DFT results

Calculations on olivine-type Cd2GeO4 (Pnma) with G0W0 from r2SCAN yield a quasi-particle gap from single-shot GW of 3.25 eV. In the lab, it shows a band gap of 3.15 eV (powder, photoelectrolysis spectra).

Calculations on Ti₃SnO₈ (Cmmm) with G0W0 from r2SCAN yield a quasi-particle gap from single-shot GW of 3.46 eV.

Calculations on BeGeP2 (I-42d) (atoms: as cut) with G0W0 from r2SCAN yield a quasi-particle gap from single-shot GW of 1.80 eV.

Calculations on RaTaO₂N (P4/mmm) with G0W0 from r2SCAN yield a quasi-particle gap from single-shot GW of 1.41 eV.

With G0W0 from r2SCAN, we obtain for BaLaH₅ (I4₁md) a quasi-particle gap from single-shot GW of 3.03 eV.

With G0W0 from r2SCAN, we obtain for pyroxene-type BiGaO₃ a quasi-particle gap from single-shot GW of 3.49 eV.

With G0W0 from r2SCAN, we obtain for double perovskite Ba₂YBiO₆ a quasi-particle gap from single-shot GW of 4.39 eV.

With G0W0 from r2SCAN, we obtain for LaZrTa₃O₁₁ (P6₃22) a quasi-particle gap from single-shot GW of 5.70 eV.

With G0W0 from r2SCAN, we obtain for LuYO₂(O₂) (Cm) a quasi-particle gap from single-shot GW of 6.38 eV.

Calculations on Na₂HgF₄ (I4₁/amd) with G0W0 from r2SCAN yield a quasi-particle gap from single-shot GW of 5.82 eV.

With G0W0 from r2SCAN, we obtain for Al₄SnO₇ (C2/c) a quasi-particle gap from single-shot GW of 5.24 eV.

Calculations on Be₂SnSiAs₄ (I4̄) with G0W0 from r2SCAN yield a quasi-particle gap from single-shot GW of 1.52 eV.

With G0W0 from r2SCAN, we obtain for calcium carbide (CaC₂) (I4/mmm) a quasi-particle gap from single-shot GW of 3.51 eV.

Calculations on scheelite-type barium molybdate (I4₁/a) with G0W0 from r2SCAN yield a quasi-particle gap from single-shot GW of 6.61 eV. In the lab, BaMoO4 (I41/a) shows an optical gap of 4.3 eV (scheelite, powder, solid-state synthesis at 900 C, crystallite size 154 nm, UV-Vis absorption).

With G0W0 from r2SCAN, we obtain for AgCd₃GaS₅ (P1) a quasi-particle gap from single-shot GW of 2.30 eV.

Calculations on BiScO₄ (Cmmm) (against: Si) with G0W0 from r2SCAN yield a quasi-particle gap from single-shot GW of 1.97 eV.

With G0W0 from r2SCAN, we obtain for ordered Bi₂Te₀.₅S₂.₅ (P2₁/m) a quasi-particle gap from single-shot GW of 1.39 eV.

With G0W0 from r2SCAN, we obtain for SbSiTe₃ (R3̄) a quasi-particle gap from single-shot GW of 0.84 eV. As measured, it has a band gap of 0.6 eV (powder, optical absorption edge).

Calculations on NaMgSb (P4/nmm) with G0W0 from r2SCAN yield a quasi-particle gap from single-shot GW of 2.07 eV.

With G0W0 from r2SCAN, we obtain for BaSiO3 (P21/c) a quasi-particle gap from single-shot GW of 7.73 eV.

Calculations on Ba₃Ho₄O₉ (R32) with G0W0 from r2SCAN (remark: 4f levels left out) yield a quasi-particle gap from single-shot GW of 5.23 eV.

With G0W0 from r2SCAN, we obtain for CaZnF4 (I41/a) a quasi-particle gap from single-shot GW of 9.98 eV.

With G0W0 from r2SCAN, we obtain for hexagonal La2O3 (P-3m1) a quasi-particle gap from single-shot GW of 5.76 eV. When it is measured, the band gap is 6.0 eV (approximate).

With G0W0 from r2SCAN, we obtain for barite-type barium selenate (atoms: as cut) a quasi-particle gap from single-shot GW of 7.50 eV.

With G0W0 from r2SCAN, we obtain for Be2C (Fm-3m) a quasi-particle gap from single-shot GW of 2.21 eV.

Calculations on phosphorus oxynitride (PON) (I2₁2₁2₁) with G0W0 from r2SCAN yield a quasi-particle gap from single-shot GW of 8.06 eV.

With G0W0 from r2SCAN, we obtain for SrSiTeO₆ (P312) a quasi-particle gap from single-shot GW of 6.72 eV.

With G0W0 from r2SCAN, we obtain for BaY₂MgO₅ (Immm) a quasi-particle gap from single-shot GW of 5.10 eV.

Calculations on CaNd2Te4 (I-42d) with G0W0 from r2SCAN (remark: 4f levels left out) yield a quasi-particle gap from single-shot GW of 2.12 eV.

With G0W0 from r2SCAN, we obtain for SrAu₂F₈ (I422) a quasi-particle gap from single-shot GW of 6.54 eV.

Calculations on Cd₃BeTe₄ (I4̄2m) with G0W0 from r2SCAN yield a quasi-particle gap from single-shot GW of 2.33 eV.

With G0W0 from r2SCAN, we obtain for Y₃Sn₆N₁₁ (P4bm) a quasi-particle gap from single-shot GW of 2.07 eV.